Calculated properties

LaCoO3 (R-3c)
functional: r2SCAN+rVV10
computed E_gap: 0.48 eV
experiment: band gap 0.6 eV (rhombohedral distorted perovskite)

CrFe2Pd2 (#139)
functional: r2SCAN meta-GGA
remark: doubtful
lowest zone-center optical phonon frequency (negative if imaginary): 93.70 cm⁻¹

TaMoRuPt (#47)
functional: DFT (PBEsol)
ΔHf: -0.37 eV/atom

PtPdPb (#12)
functional: HSE06 hybrid DFT
ΘD (elastic): 176.1 K

K2LiGaF6 (#225)
functional: rev-vdW-DF2
average volume per atom: 12.9 A^3/atom

Ga5P2As2Sb (#160), -0.5% biaxial strain parallel to (10-10)
functional: r2SCAN meta-GGA
a-axis lattice constant: 4.015 Å
c: 48.99 Å
mass per unit volume: 4.989 g/cm³
mean NN distance: 2.412 Å
shortest Ga–X distance (X in the first shell): 2.342 Å
maximum first-shell bond length around gallium: 2.631 Å

In2Ga3BAs6 (#25)
functional: PET-MAD-S 1.6 (machine-learned potential)
remark: without LO-TO splitting
highest Γ-point phonon frequency: 554 cm⁻¹

PbCdSSe (#160)
functional: DFT (PBEsol)
lowest zone-center optical phonon frequency (negative if imaginary): 64.82 cm⁻¹

Ba3Ga3Ge2SbO14 (P321)
functional: HSE06 hybrid DFT
computed E_gap: 4.99 eV

gallium(III) antimonide-I
functional: AM05
average volume per atom: 28.8 A^3/atom

NaBa2AgBr6 (R3), at 0.5 GPa
functional: r2SCAN meta-GGA
a-axis lattice constant: 7.774 Å
c: 19.36 Å
mass per unit volume: 4.351 g/cm³
mean NN distance: 2.915 Å
shortest Ag–X distance (X in the first shell): 2.829 Å
maximum first-shell bond length around silver: 2.921 Å

KRhS2 (#164)
functional: OFR2
ΔHf: -0.90 eV/atom

Mg2CdZnTe4 (#25)
functional: r2SCAN meta-GGA
CBM effective mass: 0.16 m0

BaAu2SiSe4 (#23)
functional: HSE06 hybrid DFT
computed E_gap: 1.55 eV

ordered InP0.875As0.125 (#216)
functional: r2SCAN meta-GGA
remark: doubtful
mean κ_lat (T = 300 K): 40.28 W/m-K
orientation-averaged phonon thermal conductivity at 300 K for isotopically pure material: 40.49 W/m-K

Al2SnO5 (#63)
functional: DFT (PBEsol)
Voigt–Reuss–Hill shear modulus: 81.23 GPa
isotropic Young's modulus in the Voigt–Reuss–Hill (VRH) scheme: 211.2 GPa
Voigt-Reuss-Hill Poisson ratio ν_VRH: 0.300
vL (polycrystal): 7.733 km s⁻¹
polycrystalline transverse sound velocity: 4.132 km s⁻¹

Zr2Se (#194)
functional: HSE06 hybrid DFT
lowest zone-center optical phonon frequency (negative if imaginary): 85.75 cm⁻¹

Zr2WSi6 (#21)
functional: DFT (PBEsol)
average volume per atom: 15.1 A^3/atom

HgMg3STe3 (#156)
functional: HSE06 hybrid DFT
ΔHf: -0.93 eV/atom

elemental fluorine (F) (#87)
functional: r2SCAN+D3(BJ)
remark: doubtful: two programs disagree under rVV10
average volume per atom: 15.8 A^3/atom

CuAuBi3 (P21/m)
functional: HISS
computed E_gap: 0.00 eV

Ba3SrTaNbO9 (#156)
functional: SevenNet-0 (machine-learned potential)
remark: doubtful: the cell and its end members may not have kept one structure
mixing enthalpy with respect to P-3m1 Ba3SrTa2O9 and P-3m1 Ba3SrNb2O9: -0.027 meV per atom

iron monosilicide (FeSi) (#221)
functional: r2SCAN meta-GGA
average volume per atom: 10.2 A^3/atom

L12 PtCo3
functional: HSE06 hybrid DFT
computed E_gap: 0.00 eV

AuInAg2 (#123)
functional: DFT (PBEsol)
ΔHf: -0.03 eV/atom

MnCo4Cd2In (#47)
functional: r2SCAN meta-GGA
remark: doubtful
average volume per atom: 14.6 A^3/atom

kappa-Co3AlC
functional: DFT (PBEsol)
lowest zone-center optical phonon frequency (negative if imaginary): 188.8 cm⁻¹

Cu4SnGeS6 (#8), +1% biaxial strain parallel to (100)
functional: DFT (PBEsol)
strain-induced change in total energy: 1.791 meV per atom
half-trace of the in-plane stress tensor (compression negative): 1.520 GPa

MgCd2HgSe4 (#156)
functional: DFT (PBEsol)
lowest zone-center optical phonon frequency (negative if imaginary): 22.64 cm⁻¹
mean κ_lat (T = 300 K): 2.351 W/m-K
lattice thermal conductivity perpendicular to the c axis at 300 K: 2.756 W/m-K
lattice contribution to the c-axis thermal conductivity at 300 K: 1.540 W/m-K
orientation-averaged phonon thermal conductivity at 300 K for isotopically pure material: 2.396 W/m-K

Pt2CdAl (P4/mmm)
functional: r2SCAN+D3(BJ)-ATM+SOC
near-Fermi-level density of states (DOS, window half-width ≈ 0.2 eV): 0.280 states/eV per atom

CsClF6 (#148)
functional: SevenNet-l3i5 (machine-learned potential)
remark: without LO-TO splitting
highest Γ-point phonon frequency: 560 cm⁻¹

YCu3Sb2 (#164)
functional: r2SCAN meta-GGA
remark: doubtful
lowest zone-center optical phonon frequency (negative if imaginary): 44.24 cm⁻¹